Calculated properties

rev-vdW-DF2 predicts that GaBS2 [P3m1] has a net magnetic moment μ of 0.00 Bohr magnetons per atom.

G₀W₀@r²SCAN predicts that NaMg2As2H [P3m1] (start: r²SCAN) has a minimum direct gap from r²SCAN-based G₀W₀ of 2.21 eV and an energy of the minimum direct gap above E_g in r²SCAN-based G₀W₀ of 0.00 eV.

r²SCAN, for the best-conducting or the mean polarisation gives BaPt [P63/mmc] a lowest plasmon energy for the most conductive or the average polarisation of 7.66 eV.

r2SCAN gives cubic lanthanum dihydride a cell volume per atom of 15.2 A^3/atom. Measurements on it find a volume of 15.09 Å³/atom (diffraction).

phonons alone in r²SCAN, at 300 K predicts that ZrCuSi [P4/nmm, #129] has a mean free path of conduction electrons at room temperature with the r2SCAN meta-GGA of 12.2 nm.

isotropic Eliashberg theory in PBEsol predicts that ScHfN2 [R-3m, #166] has a superconducting transition temperature from isotropic Eliashberg theory of 0.8 K.

r²SCAN+rVV10 predicts that LaFe2Ge2 [I4/mmm, #139] has a formation enthalpy of -0.45 eV per atom.

DD-r²SCANH with spin-orbit coupling gives Lu2CBr2 [R-3m, #166] a calculated bandgap energy of 1.87 eV.

HSE06 gives BaIn2Te4 [I422, #97] a calculated direct gap E_g^dir of 1.94 eV.

HSE06 predicts that AlBS3 [Cc] has a calculated direct gap E_g^dir of 3.24 eV.

a calculation of effective masses (r²SCAN on HSE06's structure, without spin-orbit coupling) predicts that beta-tellurium dioxide has a r²SCAN mean hole effective mass m_h* of 1.29 m₀, an electron effective mass for density of states calculations of 0.65 m₀, a minimum directional electron effective mass of 0.35 m₀, a largest principal value of the conduction-band effective mass tensor of 1.04 m₀, a splitting between the lowest and next conduction bands at the conduction band minimum of 0.57 eV and a valence-band DOS effective mass of 1.33 m₀.

r2SCAN predicts that AgMoO2(AsO4) [Pbca, #61] has a calculated bandgap energy of 1.77 eV.

anisotropic Eliashberg theory in PBEsol predicts that CdI2-type iridium ditelluride has a critical temperature within the anisotropic Migdal–Eliashberg formalism of 3.8 K.

PBEsol predicts that LaY2Co2 [R-3m] has a cell volume per atom of 24.3 A^3/atom.

r2SCAN gives Sr3O(O2)2 [Immm, #71] a net magnetic moment μ of 0.00 Bohr magnetons per atom.

r2SCAN gives Pb2TmSbO6 [C2/c, #15] a ρ of 9.41 g/cm^3 and an energy relative to the most stable decomposition products of 17 meV atom⁻¹.

r²SCAN+rVV10 predicts that α-CsPbI3 [Pm-3m] has an effective mass of electrons of 0.21 m₀.

HSE06 predicts that RbBrO3 (rubidium bromate) [R3m, #160] has a calculated direct gap E_g^dir of 5.24 eV.

r2SCAN gives BaNb2O6 (barium metaniobate) [R3m, #160] a net magnetic moment μ of 0.00 Bohr magnetons per atom.

r2SCAN gives NbAl2B6 [P6/mmm, #191] a ρ_ph(300 K) along the best-conducting direction (r2SCAN) of 8.34 uOhm cm, a resistivity anisotropy ρ_max/ρ_min (r2SCAN) of 1.46, an electrical resistivity due to phonon scattering at 77 K, calculated with Ziman's formula and the r2SCAN functional of 0.50 uOhm cm, a phonon-limited (1/ρ)(dρ/dT) at room temperature from r2SCAN of 0.504 % per K, a r2SCAN Drude scattering time τ at room temperature of 21.7 fs and an unscreened plasma frequency ω_p from the r²SCAN functional of 4.92 eV.

r2SCAN predicts that PdAs2 (palladium diarsenide) [Pa-3, #205] has a net magnetic moment μ of 0.00 Bohr magnetons per atom.

linear response in PBEsol gives Nb3Be2B2 [Immm, #71] an electron-phonon coupling parameter λ_el-ph of 0.29.

r2SCAN predicts that RbSc(SeO3)2 [P63mc] has an ε_inf of 3.12, a minimum optical vibrational frequency of 40 cm-1, a maximum zone-center phonon frequency with LO-TO splitting of 920 cm-1, a greatest of the three principal refractive indices of 1.84 and a max. principal BEC of Sc of 5.14 e.

r²SCAN+rVV10 predicts that MgV2O6 [C2] has a ρ of 2.62 g/cm^3 and an atomisation energy per atom of 5.82 eV per atom.